Calculations on 3R-WS2 with r²SCAN yield a hole eff. mass (directional harmonic avg.) of 0.709 mₑ. As measured, WS2 (single-layer 2H, P63/mmc) has a hole mass of 0.45 m_e (monolayer, doped, 85 K, ARPES).

With MACE-MPA-0 (machine-learned potential), we obtain for intermetallic Nb2Ru3Co [R-3m, rhombohedral] a minimum optical phonon frequency ω_min at the Γ point (imaginary modes negative) of -68.95 cm⁻¹.